3R-niobium diselenide (R3m), -0.5% uniaxial strain along [11-20]
functional: r²SCAN+D3(BJ)
lattice constant a: 3.458 Å
lattice constant c: 19.16 Å
density: 6.317 g/cm³
mean distance to the nearest neighbour: 2.595 Å
shortest distance from Se to its first shell of neighbours: 2.593 Å
longest distance from Se to its first shell of neighbours: 2.602 Å
experimental value: unstrained NbSe2 (3R, R3m): a = 3.45, c = 18.88 Å (phase reported at Nb excess x about 0.11); unstrained NbSe2 (P63/mmc): density = 6.3 g/cm³

BaCrF6 (R-3m), at 4 GPa
functional: r²SCAN
lattice constant a: 7.219 Å
lattice constant c: 6.969 Å
density: 4.804 g/cm³
mean distance to the nearest neighbour: 1.928 Å
shortest distance from F to its first shell of neighbours: 1.817 Å
longest distance from F to its first shell of neighbours: 1.817 Å
experimental value: BaCrF6 (R-3m) at ambient pressure: a = 7.328, c = 7.137 Å (diffraction)

HfZr2Ru3 (P4/mmm), -1.5% uniaxial strain along [001]
functional: r²SCAN
lattice constant a: 3.260 Å
lattice constant c: 9.606 Å
density: 10.80 g/cm³
mean distance to the nearest neighbour: 2.803 Å
shortest distance from Hf to its first shell of neighbours: 2.796 Å
longest distance from Hf to its first shell of neighbours: 2.796 Å

Ta3VC2Si2 (Pm)
functional: r²SCAN
lattice constant a: 5.375 Å
lattice constant b: 3.146 Å
lattice constant c: 6.445 Å
density: 10.60 g/cm³
mean distance to the nearest neighbour: 2.209 Å
β of the conventional cell: 104.3 °

Mg2Hg4Se5S (Cm), +0.75% biaxial strain in the (100) plane
functional: HSE
lattice constant a: 7.346 Å
lattice constant b: 12.93 Å
lattice constant c: 7.057 Å
density: 6.330 g/cm³
mean distance to the nearest neighbour: 2.571 Å
shortest distance from Se to its first shell of neighbours: 2.575 Å

Zr2SiGeO8 (I-4m2), +1% biaxial strain in the (110) plane
functional: r²SCAN
lattice constant a: 6.667 Å
lattice constant c: 6.190 Å
density: 4.965 g/cm³
mean distance to the nearest neighbour: 1.762 Å
shortest distance from Zr to its first shell of neighbours: 2.105 Å
longest distance from Zr to its first shell of neighbours: 2.345 Å

zinc-blende aluminum arsenide, at 1.5 GPa
functional: GGA-PBEsol
lattice constant a: 5.644 Å
density: 3.765 g/cm³
mean distance to the nearest neighbour: 2.444 Å
shortest distance from As to its first shell of neighbours: 2.444 Å
longest distance from As to its first shell of neighbours: 2.444 Å
change in volume: -1.967 %
experimental value: AlAs (F-43m) at ambient pressure: density = 3.79 g/cm³ (298 K); AlAs (zincblende, F-43m) at ambient pressure: a = 5.66 Å (291 K)

ditungsten carbide (W2C) (P-31m)
functional: r²SCAN
lattice constant a: 5.230 Å
lattice constant c: 4.737 Å
density: 16.86 g/cm³
mean distance to the nearest neighbour: 2.101 Å
experimental value: a = 5.184, c = 4.721 Å (ε-Fe2N type, powder, quenched from 2370-2670 K, neutron diffraction); W2C (hexagonal): density = 17.15 g/cm³ (X-ray)

Cu2InGaS4 (I-42m)
functional: r²SCAN
lattice constant a: 5.427 Å
lattice constant c: 10.77 Å
density: 4.604 g/cm³
mean distance to the nearest neighbour: 2.323 Å
mean distance from S to its 4 nearest neighbours: 2.347 Å

MgScPt (P21/m)
functional: r²SCAN
lattice constant a: 4.329 Å
lattice constant b: 5.595 Å
lattice constant c: 5.097 Å
density: 7.853 g/cm³
mean distance to the nearest neighbour: 2.769 Å
mean distance from Mg to its 12 nearest neighbours: 2.963 Å

Cd3ZnSe3Te (Pm), -1.6% biaxial strain in the (010) plane
functional: HSE
lattice constant a: 6.978 Å
lattice constant b: 4.420 Å
lattice constant c: 7.395 Å
density: 5.585 g/cm³
mean distance to the nearest neighbour: 2.575 Å
shortest distance from Cd to its first shell of neighbours: 2.642 Å

ZnWO4 (P2/c), -2.4% uniaxial strain along [001]
functional: r²SCAN
lattice constant a: 4.714 Å
lattice constant b: 5.782 Å
lattice constant c: 4.795 Å
density: 7.961 g/cm³
mean distance to the nearest neighbour: 1.863 Å
shortest distance from W to its first shell of neighbours: 1.789 Å
experimental value: ZnWO4 (P2/c): a = 4.689 Å (single crystal, 293 K, single-crystal X-ray diffraction, on the paper's own axes); unstrained ZnWO4 (P2/c): density = 7.87 g/cm³

Cd3Se2Te (P3m1), +3% biaxial strain in the (0001) plane
functional: HSE
lattice constant a: 4.578 Å
lattice constant c: 21.25 Å
density: 5.362 g/cm³
mean distance to the nearest neighbour: 2.708 Å
shortest distance from Cd to its first shell of neighbours: 2.670 Å
longest distance from Cd to its first shell of neighbours: 2.856 Å

AlBP2 (P3m1), +0.5% uniaxial strain along [1-100]
functional: r²SCAN
lattice constant a: 3.521 Å
lattice constant c: 5.984 Å
density: 2.586 g/cm³
mean distance to the nearest neighbour: 2.088 Å
shortest distance from Al to its first shell of neighbours: 2.262 Å
longest distance from Al to its first shell of neighbours: 2.374 Å

Ga2AlInAs3Sb (Cm)
functional: r²SCAN
lattice constant a: 8.331 Å
lattice constant b: 8.345 Å
lattice constant c: 7.198 Å
density: 5.089 g/cm³
mean distance to the nearest neighbour: 2.506 Å
β of the conventional cell: 125.0 °

Hg3Zn2Te5 (I-4m2), -1.2% uniaxial strain along [001]
functional: r²SCAN
lattice constant a: 4.531 Å
lattice constant c: 31.66 Å
density: 7.004 g/cm³
mean distance to the nearest neighbour: 2.734 Å
shortest distance from Te to its first shell of neighbours: 2.673 Å
longest distance from Te to its first shell of neighbours: 2.830 Å

B4P2AsSb (P-4m2)
functional: r²SCAN
lattice constant a: 3.368 Å
lattice constant c: 9.603 Å
density: 4.601 g/cm³
mean distance to the nearest neighbour: 2.036 Å

C4F12P2 (P-1), at 0.5 GPa
functional: r²SCAN+D3(BJ)
lattice constant a: 4.968 Å
lattice constant b: 6.605 Å
lattice constant c: 7.893 Å
density: 2.434 g/cm³
mean distance to the nearest neighbour: 1.401 Å
shortest distance from P to its first shell of neighbours: 1.904 Å
experimental value: C4F12P2 (P-1): a = 5.297, b = 6.816, c = 8.028 Å (173 K, X-ray structure determination, on the paper's own axes)

strontium hexafluorotitanate (SrTiF6) (R-3m), -1.5% biaxial strain in the (0001) plane
functional: r²SCAN
lattice constant a: 7.050 Å
lattice constant c: 7.043 Å
density: 4.100 g/cm³
mean distance to the nearest neighbour: 1.955 Å
shortest distance from Ti to its first shell of neighbours: 1.863 Å
longest distance from Ti to its first shell of neighbours: 1.863 Å

Cd3ZnS4 (P-43m), at 3 GPa
functional: r²SCAN
lattice constant a: 5.677 Å
density: 4.819 g/cm³
mean distance to the nearest neighbour: 2.390 Å
shortest distance from Zn to its first shell of neighbours: 2.320 Å
longest distance from Zn to its first shell of neighbours: 2.320 Å
change in volume: -4.100 %

MgAgCl3 (P-31m), +2.4% biaxial strain in the (11-20) plane
functional: r²SCAN
lattice constant a: 6.716 Å
lattice constant c: 6.250 Å
density: 3.311 g/cm³
mean distance to the nearest neighbour: 2.502 Å
shortest distance from Cl to its first shell of neighbours: 2.496 Å
longest distance from Cl to its first shell of neighbours: 2.543 Å

Mg2Cd5STe6 (R3m)
functional: HSE
lattice constant a: 4.555 Å
lattice constant c: 77.86 Å
density: 5.015 g/cm³
mean distance to the nearest neighbour: 2.748 Å
shortest distance from S to its first shell of neighbours: 2.437 Å
longest distance from S to its first shell of neighbours: 2.705 Å

NaReCl6 (R-3)
functional: r²SCAN
remark: doubtful: two programs disagree under PBEsol
lattice constant a: 10.44 Å

Si2CSn (Fmm2), +2.4% biaxial strain in the (001) plane
functional: r²SCAN
lattice constant a: 3.765 Å
lattice constant b: 9.166 Å
lattice constant c: 8.934 Å
density: 4.026 g/cm³
mean distance to the nearest neighbour: 2.013 Å
shortest distance from Si to its first shell of neighbours: 1.934 Å

Y4Se5S (P-1)
functional: GGA-PBEsol
lattice constant a: 6.883 Å
lattice constant b: 6.888 Å
lattice constant c: 6.918 Å
density: 4.796 g/cm³
mean distance to the nearest neighbour: 2.772 Å

Pd2B (Pnnm), -2.4% biaxial strain in the (100) plane
functional: r²SCAN
lattice constant a: 4.876 Å
lattice constant b: 5.012 Å
lattice constant c: 3.071 Å
density: 9.898 g/cm³
mean distance to the nearest neighbour: 2.095 Å
shortest distance from Pd to its first shell of neighbours: 2.095 Å
experimental value: Pd2B (Pnnm): a = 4.692, b = 5.127, c = 3.11 Å (diffraction, on the paper's own axes); unstrained Pd2B (orthorhombic, Pnnm): density = 9.93 g/cm³ (theoretical density from lattice)

magnesium molybdate (MgMoO4) (Cmcm)
functional: r²SCAN
lattice constant a: 5.739 Å
lattice constant b: 8.615 Å
lattice constant c: 6.350 Å
density: 3.898 g/cm³
mean distance to the nearest neighbour: 1.811 Å

In4GaP3Sb2 (R3m), +0.8% biaxial strain in the (11-20) plane
functional: r²SCAN
lattice constant a: 4.313 Å
lattice constant c: 53.53 Å
density: 5.037 g/cm³
mean distance to the nearest neighbour: 2.597 Å
shortest distance from Sb to its first shell of neighbours: 2.664 Å
longest distance from Sb to its first shell of neighbours: 2.837 Å

lithium tetraselenophosphate (Li3PSe4) (Pmn21), at 1.5 GPa
functional: r²SCAN
lattice constant a: 8.029 Å
lattice constant b: 6.816 Å
lattice constant c: 6.457 Å
density: 3.455 g/cm³
mean distance to the nearest neighbour: 2.306 Å
shortest distance from P to its first shell of neighbours: 2.199 Å

BaTiAs2 (P63/mmc), +2.4% biaxial strain in the (0001) plane
functional: r²SCAN
lattice constant a: 4.059 Å
lattice constant c: 14.23 Å
density: 5.479 g/cm³
mean distance to the nearest neighbour: 2.827 Å
shortest distance from As to its first shell of neighbours: 2.689 Å
longest distance from As to its first shell of neighbours: 2.689 Å

Sr3Sc2O5S (P4/mmm), +0.75% biaxial strain in the (001) plane
functional: r²SCAN
lattice constant a: 4.099 Å
lattice constant c: 10.72 Å
density: 4.283 g/cm³
mean distance to the nearest neighbour: 2.316 Å
shortest distance from S to its first shell of neighbours: 3.343 Å
longest distance from S to its first shell of neighbours: 4.099 Å

FePtNi10 (C2/m), -1.6% uniaxial strain along [010]
functional: r²SCAN
lattice constant a: 7.151 Å
lattice constant b: 6.984 Å
lattice constant c: 5.615 Å
density: 10.47 g/cm³
mean distance to the nearest neighbour: 2.456 Å
shortest distance from Pt to its first shell of neighbours: 2.499 Å